YTi3Al8 [R3m] by r²SCAN → N(E) within ~0.4 eV of EF 0.456 states/eV per atom
tetragonal ordered BaSr0.5Ca3.5Cd [I4mm, No. 107] by r2SCAN+SOC → N(E) within ~0.4 eV of EF 1.053 states/eV per atom
NaLi5 [P-62m] by r²SCAN → N(E) within ~0.4 eV of EF 0.438 states/eV per atom, ΔE_mix vs. P63/mmc Na and P63/mmc Li 29.65 meV per atom
FeTaTe3 [P21/m] by HSE06+D3(BJ) → N(E) within ~0.4 eV of EF 0.209 states/eV per atom, spin polarisation near the Fermi level -19.58 %, largest local magnetic moment (spin contribution) 3.079 μB
γ′-Ni3Ga by r2SCAN+rVV10 → N(E) within ~0.4 eV of EF 0.651 states/eV per atom, spin polarisation near the Fermi level -51.05 %, largest local magnetic moment (spin contribution) 0.355 μB
orthorhombic CaBe [Pmma, No. 51] by mBEEF → N(E) within ~0.4 eV of EF 0.654 states/eV per atom
cubic Mn3Pt [Pm-3m, No. 221] by optB86b-vdW → N(E) within ~0.4 eV of EF 1.373 states/eV per atom, spin polarisation near the Fermi level 10.76 %, largest local magnetic moment (spin contribution) 0.625 μB; vs measured: ordered moment = 3 μB (for Mn, give or take 0.3, at 77 K, by neutron diffraction, on a powder)
hexagonal Nb3AlC2 [P63/mmc, No. 194] by HSE06 → N(E) within ~0.4 eV of EF 0.194 states/eV per atom